How well do first-principles methods describe URuGa (P-62m)?

Lattice constant c: expt.: 3.818 Å (Fe2P type) | calculated: GGA-PBEsol 4.063 Å
Lattice constant a: expt.: 7.076 Å (Fe2P type); 7.115 Å | calculated: GGA-PBEsol 6.685 Å
Band gap: expt.: 0 eV (ZrNiAl type, a metal, no gap) | calculated: r²SCAN 0.00 eV; AM05 0.00 eV; PBEsol+SOC 0.00 eV; LDA 0.00 eV; GGA-PBEsol 0.00 eV; BEEF-vdW 0.00 eV; mBEEF 0.00 eV